When WSn₃O₈ (space group Pmmm, no. 47) is calculated with r²SCAN (remark: doubtful), the density of electronic states g(E) within roughly 0.4 eV on either side of the Fermi level is 0.316 states/eV per atom. We ran AM05 on Ta₂Mo₂GeSi₇ (space group Imm2, no. 44) and found that its density of electronic states g(E) within roughly 0.4 eV on either side of the Fermi level is 0.281 states/eV per atom. We ran rev-vdW-DF2 on Pt4S3Se5 (space group P3m1) (P3m1 order with 25% unlike pairs) and found that its density of electronic states g(E) within roughly 0.4 eV on either side of the Fermi level is 0.270 states/eV per atom. We ran r²SCAN on manganese metal (space group P4₁32, no. 213) and found that its density of electronic states g(E) within roughly 0.4 eV on either side of the Fermi level is 1.408 states/eV per atom. When cubic Mo₄GaSe₈ is calculated with GGA-PBEsol, the density of electronic states g(E) within roughly 0.4 eV on either side of the Fermi level is 0.379 states/eV per atom, the spin polarization near EF is -22.35 % and the largest local spin magnetic moment μ_spin is 0.200 μ_B. We ran RPBE on Hf₅ZrN₆ (space group P-6m2, no. 187) (-3.6% biaxial (11-20) strain at constant perpendicular cell length) and found that its density of electronic states g(E) within roughly 0.4 eV on either side of the Fermi level is 0.210 states/eV per atom. We ran GFN1-xTB (tight binding) on TaPt₄S₁₀ (space group C2/m, no. 12) and found that its density of electronic states g(E) within roughly 0.4 eV on either side of the Fermi level is 0.264 states/eV per atom. We ran rSCAN on CuAl2-type CrSb2 (space group I4/mcm) (spins ferromagnetic) and found that its density of electronic states g(E) within roughly 0.4 eV on either side of the Fermi level is 0.572 states/eV per atom, its spin polarization near EF is 14.69 % and its largest local spin magnetic moment μ_spin is 2.730 μ_B. In the lab, CrSb2 (marcasite, Pnnm) shows an ordered moment of 1.94 μB (for Cr, neutron diffraction). We ran GGA-PBEsol on rhombohedral bismuth (space group R-3m, no. 166) and found that its density of electronic states g(E) within roughly 0.4 eV on either side of the Fermi level is 0.184 states/eV per atom. When TiV₂NbO₈ (space group Cmmm, no. 65) is calculated with RPBE, the density of electronic states g(E) within roughly 0.4 eV on either side of the Fermi level is 0.445 states/eV per atom, the spin polarization near EF is 93.42 % and the largest local spin magnetic moment μ_spin is 1.101 μ_B. We ran GGA-PBE on TiNbO4 (space group P21/c) (remark: doubtful) and found that its density of electronic states g(E) within roughly 0.4 eV on either side of the Fermi level is 0.550 states/eV per atom and its spin polarization near EF is 55.33 %. When trinickel boride (space group Pnma, no. 62) is calculated with GGA-PBEsol, the density of electronic states g(E) within roughly 0.4 eV on either side of the Fermi level is 0.883 states/eV per atom. We ran GGA-PBEsol on Sn₃Ge₅ (space group Pm, no. 6) and found that its density of electronic states g(E) within roughly 0.4 eV on either side of the Fermi level is 0.089 states/eV per atom. We ran r²SCAN on SrCaRh3O8 (space group R3m) and found that its density of electronic states g(E) within roughly 0.4 eV on either side of the Fermi level is 0.494 states/eV per atom, its spin polarization near EF is -18.65 % and its largest local spin magnetic moment μ_spin is 0.158 μ_B. We ran WC on HfNbTi₂O₈ (space group Cmm2, no. 35) (+3% shear deformation between [100] and [001]) (remark: doubtful) and found that its density of electronic states g(E) within roughly 0.4 eV on either side of the Fermi level is 0.354 states/eV per atom and its spin polarization near EF is 28.22 %. When SnGeSe₄ (space group P-3m1, no. 164) is calculated with PBE+D3(BJ), the density of electronic states g(E) within roughly 0.4 eV on either side of the Fermi level is 0.273 states/eV per atom.